DFT results

| compound | symmetry | case | theory | volume per atom [A^3/atom] | measured |
|---|---|---|---|---|---|
| TiSiOF6 | P21/c | - | r2SCAN+rVV10 | 12.6 | - |
| NiHf2GeTe5 | R3m | - | r2SCAN+rVV10 | 27.9 | - |
| Co2ClF3 | R-3m | - | r2SCAN+U+rVV10 | 15.2 | - |
| CaMn3Ge | Cm | - | r2SCAN | 19.6 | - |
| TlF2 | R-3m | - | r2SCAN | 16.7 | - |
| Mn2AlO2F3 | Cm | - | r2SCAN+U | 11.7 | - |
| Mn2Te3 (manganese telluride) | P-31c | - | r2SCAN | 26.7 | - |
| BiS2 | Cmc21 | - | r2SCAN+rVV10 | 24.0 | - |
| As2Se3 | C2/m | - | r2SCAN | 25.6 | volume 23.13 Å³/atom (diffraction) |
| Cr2AlC MAX phase | - | - | PBEsol | 10.8 | - |
| CaRu2O4 (calcium ruthenium oxide) | P21/c | without spin polarization | r2SCAN | 10.7 | - |
| Si3BP5 | P63/mmc | - | r2SCAN+rVV10 | 16.9 | - |
| GdY3RuI5 (gadolinium yttrium ruthenium iodide) | P1 | - | r2SCAN | 35.3 | - |
| Zr3MoN6 (zirconium molybdenum nitride) | Ia-3 | - | r2SCAN | 12.5 | - |
| ScGa5As (scandium gallium arsenide) | Cm | - | r2SCAN | 19.8 | - |
| NaBaTi5OsO14 | R3m | - | r2SCAN+U | 11.3 | - |
| Sr3Au2O4 (strontium gold oxide) | P4/nmm | - | r2SCAN | 19.7 | - |
| Li2Mn2GeO5 | P21 | - | r2SCAN | 11.5 | - |
| Ni-diopside (CaNiSi2O6) | - | - | r2SCAN+U | 10.9 | volume 10.88 Å³/atom (diffraction) |
| CaCdVO3Te | P21 | - | r2SCAN | 18.4 | - |
| MgTi2Au | Pm | - | r2SCAN | 17.4 | - |
| AgCo5O8 (silver cobalt oxide) | I-4m2 | - | r2SCAN+U | 9.8 | - |
| Mg2SnGeP4 | I-4 | - | r2SCAN | 23.5 | - |
| InTiIrO5 (indium titanium iridium oxide) | Pmc21 | - | r2SCAN+U | 10.8 | - |
| YScMnNiIr | Cm | - | r2SCAN | 18.3 | - |
| BaPt2Al2 | I4/mmm | - | r2SCAN | 21.7 | - |
| Bi2SnO4 | P4mm | - | r2SCAN+rVV10 | 17.4 | - |
| CrTiO4 | Cc | - | r2SCAN+U | 10.0 | - |
| Sb2SiTe5 | P-1 | - | r2SCAN+rVV10 | 32.6 | - |
| Cr2SnTe5 (chromium tin telluride) | P3m1 | - | r2SCAN+rVV10 | 27.9 | - |
| Mo5Si2 (molybdenum silicide) | I4/mmm | - | r2SCAN | 14.7 | - |
| Rh3Si (rhodium silicide) | I-4 | - | r2SCAN | 13.5 | - |